DFT results

## Cs2TlBiF6 in Fm-3m
LDA results
volume: 21.6 Å³ per atom
measured: volume = 23.01 Å³/atom (diffraction)

## HfGe in F-43m, cubic
r²SCAN results
remark: without LO-TO splitting
highest zone-center phonon: 210 cm⁻¹

## In2Zn2MgO6 in R3m, rhombohedral, +0.8% biaxial strain in the (0001) plane
PBE results
remark: doubtful
hole mass (harmonic mean over directions): 2.843 m_e

## rock-salt VC in Fm-3m, cubic
PBEsol results
elastic constant C44: 195.3 GPa
Poisson's ratio (Hill average): 0.218
longitudinal speed of sound in a polycrystal: 10.26 km/s
transverse speed of sound in a polycrystal: 6.164 km/s
elastic Debye temperature: 982.8 K
measured: Poisson's ratio = 0.22 (cubic)

## TiAlCo4 in F-43m
PBE results
density of states within about 0.2 eV of the Fermi level: 1.303 states/eV per atom
spin polarisation near the Fermi level: -39.32 %
largest spin moment on one atom: 0.875 μB

## Ca3CrO4F in I4/mcm
PBE+U results
magnetic moment: 0.00 μB per atom

## ZrSc2As2Se2 in Pmmm, orthorhombic, +1.5% biaxial strain in the (010) plane
PBEsol results
longest distance from Se to its first shell of neighbours: 2.723 Å
strain normal to the (010) plane: -0.390 %

## La2ScAlO6 in R-3, +1.6% biaxial strain in the (0001) plane
PBE results
energy relative to the unstrained cell: 6.698 meV/atom
mean in-plane stress, positive in tension: 5.463 GPa

## ScTi3N4 in Pm-3m
PBEsol results
density of states within about 0.2 eV of the Fermi level: 0.383 states/eV per atom

## BeCu3O4 in P3m1
SevenNet-l3i5 (machine-learned potential) results
remark: without LO-TO splitting
highest zone-center phonon: 669 cm⁻¹

## CrMoC2 in P6_3/mmc, hexagonal, +0.5% biaxial strain in the (0001) plane
PBEsol results
energy relative to the unstrained cell: 0.940 meV/atom
mean in-plane stress, positive in tension: 3.433 GPa

## SeI2 in P4_2/mnm, tetragonal
r2SCAN+D3(BJ) results
electron effective mass: 0.50 electron masses

## Zn3GeO4 in R3m, rhombohedral, +1.5% biaxial strain in the (0001) plane
rev-vdW-DF2 results
energy relative to the unstrained cell: 3.759 meV/atom
mean in-plane stress, positive in tension: 3.350 GPa

## NiZnLiF6 in P-31c, trigonal
PBE+U results
lattice constant a: 5.020 Å
lattice constant c: 8.981 Å

## rhombohedral CsGeBr3 in R3m, rhombohedral, +2% biaxial strain in the (0001) plane
PBE results
strain normal to the (0001) plane: -2.171 %

## TiZrHfN3 in P3m1, trigonal, -3% biaxial strain in the (0001) plane
PBEsol results
density of states within about 0.2 eV of the Fermi level: 0.327 states/eV per atom
energy relative to the unstrained cell: 29.98 meV/atom
mean in-plane stress, positive in tension: -15.59 GPa

## 1T-HfSe2 in P-3m1, +3% shear strain between [11-20] and [0001]
GW (G0W0@PBE) results
calculated smallest direct gap: 2.060 eV
measured: unstrained HfSe2 (1T, P-3m1): smallest direct gap = 2.02 eV (reflectivity)

## Ga2SeS in P-3m1
PET-OMAD-S+D3(BJ) (machine-learned potential) results
remark: without LO-TO splitting
highest zone-center phonon: 342 cm⁻¹
measured: GaSe0.5S0.5 (alloy, layered hexagonal, P63/mmc): highest zone-centre phonon = 340 cm⁻¹ (Raman spectroscopy)

## NbW3Se8 in Pmm2, -3% biaxial strain in the (010) plane, other dimensions held
PBE+D3(BJ) results
remark: doubtful
density of states within about 0.4 eV of the Fermi level: 0.295 states/eV per atom

## Ni3CoSi4 in Pm, monoclinic
r²SCAN results
density of states within about 0.2 eV of the Fermi level: 0.247 states/eV per atom

## ordered MoSe1.75Te0.25 in Pm, monoclinic, +4.5% biaxial strain in the (001) plane
PBE+D3(BJ) results
remark: doubtful: the gap is so narrow that the bands may be inverted
electron effective mass: 0.67 electron masses

## Al2GaAsSb2 in P3m1, trigonal, -2.25% biaxial strain in the (0001) plane, other dimensions held
r²SCAN results
calculated band gap: 0.83 eV

## CuBiSeO in P4/nmm, tetragonal, at 7.5 GPa
PET-OMat-S (machine-learned potential) results
volume: 16.3 Å³ per atom

## stannite-type CoCu2SiS4
PBE results
remark: not the ground state
magnetic moment: 0.37 μB per atom

## rock-salt BN
MS2 results
remark: doubtful: it includes the strain energy of another functional's geometry
energy relative to the P63/mmc structure: 1891 meV/atom

## zinc-blende MnSb
SevenNet-l3i5 (machine-learned potential) results
volume: 29.7 Å³ per atom
measured: MnSb (P63/mmc): volume = 21.26 Å³/atom (diffraction)

## Ca3PF3 in Pm-3m, cubic
LDA results
electron effective mass: 0.45 electron masses

## Ge2Sc2S2Te3 in Cm, monoclinic, at 3 GPa
PBE results
electron effective mass: 0.51 electron masses

## ordered K0.5Na0.5ZnF3 in Fm-3m, cubic, at 6 GPa
HSE03 results
calculated smallest direct gap: 5.643 eV

## HfSnSiO6 in P222_1, orthorhombic, P2221 order with 0% unlike pairs
MACE-MPA-0 (machine-learned potential) results
volume: 20.2 Å³ per atom

## ordered InTe0.25Se0.5S0.25 in Cm, monoclinic
MACE-MPA-0 (machine-learned potential) results
lowest optical phonon at the zone centre (negative if imaginary): -35.59 cm⁻¹

## TaNb2GeO8 in Pmm2, orthorhombic, at 4 GPa
PBEsol results
lattice constant a: 3.468 Å
lattice constant b: 3.486 Å
lattice constant c: 10.13 Å
density: 7.694 g/cm³
mean distance to the nearest neighbour: 2.050 Å
shortest distance from Nb to its first shell of neighbours: 1.974 Å